Calculated properties

At the LAK level, intermetallic W3Nb2 in I4/mmm, tetragonal shows a volume of 17.2 Å^3/atom.

At the DFT (r2SCAN) level, Ta5NbC3 (tantalum niobium carbide) in Cm, monoclinic (biaxial ε∥ = -3%, (100) plane) shows a volume of 13.3 Å^3/atom.

According to GFN1-xTB (tight binding), RuCo2NiSi8 (ruthenium cobalt nickel silicide) in P2/m, monoclinic has a volume of 14.6 Å^3/atom.

At the DFT-PBE level, Co in Fm-3m (remark: doubtful) shows a volume of 10.4 Å^3/atom. Experiment gives it a volume of 11.13 Å³/atom (291 K, diffraction).

At the DFT (r2SCAN) level, ordered Sr0.5Ca0.5H2 in Pmn2_1, orthorhombic shows a volume of 13.3 Å^3/atom.

At the DFT-PBEsol level, PbSi3C4 in P3m1 (+1.5% uniaxial strain along [11-20]) shows a volume of 12.2 Å^3/atom.

According to DFT-PBE, intermetallic CuNb2MoCo8 in P-4m2, tetragonal has a volume of 12.4 Å^3/atom.

At the MACE-MPA-0 (machine-learned potential) level, Ge2 Sb2 Se2 Te3 in Cm, monoclinic (biaxial ε∥ = -2.4%, (001) plane) shows a volume of 29.5 Å^3/atom.

According to DFT-PBE, Sc7InN8 in P2/m (-3.6% uniaxial strain along [001]) has a volume of 11.5 Å^3/atom.

At the DFT-PBEsol level, intermetallic YFe3GaBi in P-6m2, hexagonal (uniaxial strain ∥ [1-100]: +1.5%) shows a volume of 17.2 Å^3/atom.

According to vdW-DF-cx, Al3 B5 N8 in Pmm2, orthorhombic (pressurized to 1 GPa) has a volume of 9.6 Å^3/atom.

According to MACE-MPA-0 (machine-learned potential), V3CrO8 in Cmmm (+1.5% biaxial strain in the (001) plane) has a volume of 10.4 Å^3/atom.

According to DFT-PBE, C in Ia-3, cubic (pressurized to 2.5 GPa) has a volume of 5.6 Å^3/atom. When C (Fd-3m) at ambient pressure is measured, the volume is 5.67 Å³/atom (293 K, diffraction).

According to PET-OMat-S (machine-learned potential), ZrSnTe (zirconium tin telluride) in P4/nmm, tetragonal has a volume of 24.7 Å^3/atom.

At the SevenNet-0 (machine-learned potential) level, Ge1 Hf1 Ni1 Si1 in Pmn2_1, orthorhombic (biaxial ε∥ = -1.2%, (010) plane) (remark: doubtful: it relaxed to a cell whose proportions differ from the given one's by over 8%) shows a volume of 15.7 Å^3/atom.

According to DFT-PBE, intermetallic PtCu in Pm-3m, cubic (pressurized to 12 GPa) has a volume of 13.1 Å^3/atom.